PET-OMAD-S (machine-learned potential) run on tetragonal Ag₂MgS₄Sn in P4̄2m, No. 111 finished: formation energy = -0.5 eV per atom
GGA-PBEsol run on cubic CoPd₂Sn in F4̄3m, No. 216 finished: formation energy = -0.2 eV per atom
DFT-LDA run on orthorhombic CoPt₃ in Cmmm, No. 65 finished: atomic volume = 14 Å³/atom; vs measured: CoPt3 (Pm-3m): volume 14.06 Å³/atom (diffraction)
optB88-vdW run on tetragonal IrLa₂O₅ in I4/m, No. 87 finished: calculated VBM–CBM gap = 0.0 eV
GGA-PBEsol run on monoclinic SeW₂ in C2/m, No. 12 finished: N(E) within ~0.4 eV of EF = 0.602 states/eV per atom
BEEF-vdW run on tetragonal Cd₃LaZr₂ in P4/mmm, No. 123 (remark: without LO-TO splitting) finished: highest-frequency Γ mode without LO–TO splitting = 158 1/cm
r²SCAN run on tetragonal Al₂Cu₂Fe in I4/mmm, No. 139 finished: N(E) within ~0.2 eV of EF = 0.318 states/eV per atom
r²SCAN+SOC run on tetragonal Mo₅Ta₂W in I4/mmm, No. 139 finished: atomic volume = 16 Å³/atom